Task: estimate the GGA-PBEsol result for neutral interstitial silver in La-Ag compound LaAg<sub>2</sub> [Fd-3m] (supercell of 24 atoms).
Answer: largest shift of a host atom 0.956 Å

Task: estimate the r2SCAN+rVV10 result for the Cu-Ga-Sn compound Cu<sub>6</sub>GaSn [P-6m2].
Answer: formation energy -0.03 eV/atom

Task: estimate the GGA-PBEsol result for a gold dopant on a lithium site (next to 6 Ag, 2 Li and 4 Sn) in Li-Ag-Sn compound Li<sub>3</sub>Ag<sub>3</sub>Sn<sub>2</sub> [Pmmm] (1 in every 12 substituted).
Answer: density of states within about 0.4 eV of the Fermi level 0.298 states/eV per atom

Task: estimate the GGA-PBE result for the (11-20) CdHg<sub>2</sub>STe<sub>2</sub> surface [P3m1] (film thickness 4.5 Å).
Answer: electron affinity 3.79 eV

Q: What does PBE+rVV10L give for a neutral Se-on-W antisite (next to 2 S and 4 Se) in NbW3S4Se4 [Pm] (24-atom cell)?
A: The density of states within about 0.4 eV of the Fermi level is 0.400 states/eV per atom.

Task: estimate the PBE+D3 result for a freestanding sheet of Ga<sub>2</sub>TeSe [P3m1] (1 ML) (remark: doubtful).
Answer: ionization potential 5.49 eV

Task: estimate the GGA-PBEsol result for the Mo-Fe-Pt compound MoFePt<sub>2</sub> [P4/mmm].
Answer: lattice constant a 2.707 Å, lattice constant c 7.726 Å, density 15.90 g/cm³, mean distance to the nearest neighbour 2.685 Å and shortest distance between two atoms 2.678 Å

Q: What does GGA-PBEsol give for the (100) facet of Mo-Fe-Ga compound MoFeGa [I4mm] (film thickness 7.1 Å) (remark: doubtful)?
A: The mean distance to the nearest neighbour is 2.423 Å, the distance between the film's outermost nuclei is 5.864 Å and the shortest distance between two atoms is 2.323 Å.

Task: estimate the GGA-PBE result for the (110) surface of ZnCl2 [I-42d] (6.2 Å film).
Answer: ionization potential 7.64 eV

Task: estimate the PET-OMat-S (machine-learned potential) result for the (11-20) facet of scandium niobium carbide ScNbC<sub>2</sub> [R-3m] (film thickness 6.4 Å).
Answer: surface energy 2.62 J/m2

Q: What does GGA-PBEsol give for the (110) facet of Ti-Co compound TiCo [Pm-3m] (film thickness 10.4 Å) (remark: doubtful)?
A: The magnetic moment is 0.00 μB/atom.

Q: What does GGA-PBEsol give for the (110) surface of WMoN [Imma] (7.4 Å film)?
A: The density of states within about 0.2 eV of the Fermi level is 0.592 states/eV per atom.

Task: estimate the PW91 result for a scandium dopant on a calcium site in calcium lead sulfide CaPbS<sub>2</sub> [R-3m] (1 in every 7 substituted) (remark: doubtful: it includes the strain energy of another functional's geometry).
Answer: substitution energy 1.35 eV

Q: What does LDA give for a thin (110)-oriented layer of Ru-Fe compound RuFe (ca. 8 Å thick, outermost ruthenium exchanged for osmium)?
A: The density of states within about 0.2 eV of the Fermi level is 1.298 states/eV per atom, the spin polarisation near the Fermi level is -17.93 % and the largest spin moment on one atom is 2.597 μB.

As measured, Ni2CuSn (Fm-3m) has a volume of 13.05 Å³/atom (diffraction).
Task: estimate the MACE-MPA-0 (machine-learned potential) result for the Ni-Cu-Sn compound Ni<sub>2</sub>CuSn [Cmcm].
Answer: volume 13.3 Å³/atom

Task: estimate the PBE+D3(BJ) result for a freestanding sheet of Hf<sub>2</sub>ZrSe<sub>3</sub>Te<sub>3</sub> [Cm] (thickness of 2 layers).
Answer: density of states within about 0.2 eV of the Fermi level 0.200 states/eV per atom